DFT (PBEsol) run on TiPd6Ge6 (space group P6/mmm) finished: formation energy = -0.37 eV/atom
r²SCAN+D3(BJ) run on TiSn2S2Te2Se2 (space group C2/m), -2% biaxial strain parallel to (100) finished: density of states within about 0.2 eV of the Fermi level = 0.265 states/eV per atom, energy relative to the unstrained cell = 3.692 meV/atom, mean in-plane stress, positive in tension = -1.087 GPa
r²SCAN+D3(BJ) run on Sc2TiN3 (space group I4/mmm) finished: volume = 10.5 Å³/atom
HSE06 hybrid DFT run on LaY3Si4 (space group Amm2), Amm2 ordering, 50% unlike pairs (remark: doubtful: it includes the strain energy of another functional's geometry) finished: energy relative to the Amm2 order with 39% unlike pairs = -24.17 meV/atom
r2SCAN meta-GGA run on clinopyroxene manganese metagermanate, spin polarisation off finished: volume = 11.8 Å³/atom [experiment: MnGeO3 (Pbca): volume 12.20 Å³/atom (diffraction)]
DFT (PBEsol) run on CsPrCdSe3 (space group Cmcm), -3% biaxial strain parallel to (001) finished: longest distance from Se to its first shell of neighbours = 2.985 Å, strain normal to the (001) plane = 0.969 %
DFT-LDA run on cubic nitrogen dioxide (space group Im-3) finished: volume = 11.2 Å³/atom [experiment: volume 12.94 Å³/atom (100 K, diffraction)]
DFT (PBEsol) run on Sr2YO3 (space group P-3m1), P3m1 ordering, 17% unlike pairs finished: formation energy = -2.84 eV/atom
r²SCAN+rVV10 run on Fr2PdH4 (space group I4/mmm) finished: formation energy = -0.31 eV/atom
r2SCAN meta-GGA run on Mg2Ni10As3P (space group C2), -1.5% biaxial strain parallel to (010) finished: lattice constant a = 7.337 Å, lattice constant b = 9.136 Å, lattice constant c = 6.903 Å, density = 7.252 g/cm³, mean distance to the nearest neighbour = 2.293 Å, shortest distance from Ni to its first shell of neighbours = 2.156 Å
PBEsol+SOC run on MnCu4ZnGaSn (space group P4/mmm) finished: magnetic moment = 0.46 μB/atom
LAK run on Zr3S2Se2Te2 (space group P-3m1), -1% biaxial strain parallel to (0001) finished: density of states within about 0.2 eV of the Fermi level = 0.157 states/eV per atom
DFT (PBEsol) run on Sc2Pd11AuIn2 (space group I4/mmm) finished: density = 11.21 g/cm³, mean distance to the nearest neighbour = 2.793 Å, lattice constant a = 5.632 Å, lattice constant c = 15.76 Å, mean distance from the Pd site to its 12 nearest neighbours = 2.807 Å
HSE06+D3(BJ) run on Ti2Zr2S7Se (space group P3m1) finished: calculated smallest direct gap = 0.784 eV, median energy of the optical transitions = 3.765 eV
DFT-LDA run on ZrV2Se6 (space group P-31m) finished: density of states within about 0.2 eV of the Fermi level = 0.683 states/eV per atom, spin polarisation near the Fermi level = 60.31 %, largest spin moment on one atom = 1.012 μB
RPA@r²SCAN run on Pd2Pt2Si (space group Cmmm) finished: formation energy = -0.42 eV/atom
MACE-MPA-0 (machine-learned potential) run on LaNiSn (space group P-62m) finished: formation energy = -0.63 eV/atom
DFT (PBEsol) run on LaCoNb2O7Br (space group P4/mmm), +1.5% biaxial strain parallel to (001) finished: magnetic moment = 0.25 μB/atom
HSE03 run on UBi (uranium monobismuthide) (space group Pm-3m) finished: calculated band gap = 0.00 eV
revTPSS run on NiRu (space group Pm-3m) finished: calculated band gap = 0.00 eV
SCAN run on Ba2SrTi3O9 (space group Cm) (remark: doubtful: it includes the strain energy of another functional's geometry) finished: formation energy = -3.50 eV/atom
EAM (force field) run on FePt3Ni12 (space group P4/mmm) finished: lowest optical phonon at the zone centre (negative if imaginary) = 63.65 cm⁻¹
PET-MAD-S 1.6 (machine-learned potential) run on K2LiGaF6 (space group Fm-3m) finished: bulk modulus = 55 GPa
AM05 run on TaC (space group P-62m) finished: formation energy = -0.11 eV/atom [experiment: TaC (phase not stated): formation enthalpy -144.1 kJ/mol (single crystal, 298.15 K, extrapolated to x = 1 from TaC_x data, oxygen bomb calorimetry)]